Computed values

| Crystal | Symmetry | System | observed | Method | Remark | Result |
|---|---|---|---|---|---|---|
| LaZn | #221 | - | volume 26.37 Å³/atom (diffraction) | RPBE | - | volume 27.8 Å³/atom |
| LaYAl2O6 | #155 | uniaxial strain ε = -2% along [0001] | - | r²SCAN | - | lattice constant a 5.337 Å; lattice constant c 12.64 Å; density 6.035 g/cm³; mean distance to the nearest neighbour 1.983 Å; shortest distance from Al to its first shell of neighbours 1.882 Å; longest distance from Al to its first shell of neighbours 1.904 Å |
| GeBi3SbSe7 | P3m1 | - | - | rVV10 | - | volume 28.5 Å³/atom |
| 2H-WSe2 | #194 | - | WSe2 (2H, P63/mmc): C33 52.1 GPa (few layers, 300 K, Raman spectroscopy with linear chain analysis), C44 18.6 GPa (few layers, 300 K, Raman spectroscopy with linear chain analysis) | LDA | - | elastic constant C33 52.97 GPa; elastic constant C44 21.20 GPa; Poisson's ratio (Hill average) 0.188 |
| NbWMo2S8 | P-6m2 | - | - | rVV10 | without LO-TO splitting | highest zone-center phonon 433 cm-1 |
| B4C2Ge | #160 | at a pressure of 3 GPa | - | PET-OMat-S (machine-learned potential) | - | volume 8.4 Å³/atom |
| SbAlSe2Te | #160 | - | - | LDA (VWN) | doubtful: the gap is so narrow that the bands may be inverted | electron effective mass 0.22 m_e |
| Mg2Pb | Fm-3m | -1% uniaxial strain along [110] | - | PBEsol | without LO-TO splitting | highest zone-center phonon 207 cm-1 |
| AuPO2 | #166 | - | - | PBE | doubtful | density of states within about 0.2 eV of the Fermi level 0.070 states/eV per atom |
| CsCl-type CsBr | #221 | - | - | PBE | - | volume 42.4 Å³/atom |
| Ca3Co2Zn2P4 | #164 | - | - | PBE | - | lattice constant a 3.903 Å; lattice constant c 15.35 Å |
| FeCoB2 | #38 | - | - | PBE | - | density of states within about 0.2 eV of the Fermi level 0.627 states/eV per atom; mean Fermi velocity 2.053 10⁵ m/s; spin polarisation near the Fermi level -29.72 %; largest spin moment on one atom 0.973 μB |
| ordered Mg0.5Cd0.5CuO2 | #6 | - | - | PBEsol | - | density 5.485 g/cm³; mean distance to the nearest neighbour 1.968 Å; lattice constant a 5.320 Å; lattice constant b 3.361 Å; lattice constant c 5.565 Å; β of the conventional cell 94.06 ° |
| MnCoPd | #107 | - | - | PBE | - | magnetic moment 1.75 μB/atom |
| ordered Ba0.5Sr0.5ZrO3 | #123 | - | - | rigid-ion Morse (force field) | - | energy relative to the Amm2 structure 0.00 meV/atom |
| HfWTi2Si4 | Pm | +3% biaxial strain in the (001) plane, other dimensions held | - | PBEsol | - | density of states within about 0.2 eV of the Fermi level 0.621 states/eV per atom; energy relative to the unstrained cell 32.04 meV/atom; mean in-plane stress, positive in tension 10.86 GPa |
| ordered Cd0.25Zn0.75Se0.5Te0.5 | #6 | -2.4% (001) biaxial strain | - | HSE06@PBE | - | computed band gap 1.35 eV |
| SbVO4 | #65 | - | - | revPBE | - | magnetic moment 0.30 μB/atom |
| Ti5C2N3 | I4/mmm | - | - | PBE | - | formation energy -1.43 eV/atom |
| Ca3In | #225 | - | - | r²SCAN | - | density of states within about 0.2 eV of the Fermi level 0.658 states/eV per atom; mean Fermi velocity 4.275 10⁵ m/s |
| NiPdGeSi | Pm | +1% biaxial strain in the (100) plane | - | PBEsol | - | longest distance from Ni to its first shell of neighbours 2.858 Å; strain normal to the (100) plane -0.900 % |
| GeC | R-3m | at 1.5 GPa | - | PBE+D3(BJ) | - | volume 14.8 Å³/atom |
| B1 AgBr | - | - | highest zone-centre phonon 85 cm⁻¹ (25 K, far-infrared reflection) | r²SCAN | without LO-TO splitting | highest zone-center phonon 83 cm-1 |
| HfTi7Si7Ge | Pm | - | - | PET-OMat-S (machine-learned potential) | - | volume 15.4 Å³/atom |
| Ti3Co3GeSi2 | #189 | uniaxial strain ε = +1% along [1-100] | - | PBE | - | magnetic moment 0.03 μB/atom |
| BO2N | - | 2D sheet | - | GLLB-SC | - | computed band gap 1.77 eV |
| VSn2 | #181 | uniaxial strain ∥ [0001]: +3.6%, transverse dimensions constant | - | PW91 | - | density of states within about 0.2 eV of the Fermi level 0.644 states/eV per atom; spin polarisation near the Fermi level 20.11 %; largest spin moment on one atom 0.777 μB |
| Li5SbO5 | #12 | - | volume 9.64 Å³/atom (diffraction) | SevenNet-0 (machine-learned potential) | - | volume 10.1 Å³/atom |
| CaCd2As2 | P-3m1 | +1.5% biaxial strain in the (0001) plane | - | PBE | - | energy relative to the unstrained cell 3.422 meV/atom; mean in-plane stress, positive in tension 1.596 GPa |
| full-Heusler CrRu2Si | - | - | - | PBEsol | not the ground state | volume 12.6 Å³/atom |
| MnBi | P63/mmc | spins alternating (0001) planes | MnBi (P63/mmc): saturation moment per atom 2.05 μB (5 K, SQUID magnetometry) | PBE | - | magnetic moment 0.00 μB/atom |
| α-NaOH | - | (001)-plane biaxial strain: +4.5%, cell clamped out of plane | - | r²SCAN | - | mean distance to the nearest neighbour 1.404 Å; longest distance from Na to its first shell of neighbours 3.039 Å |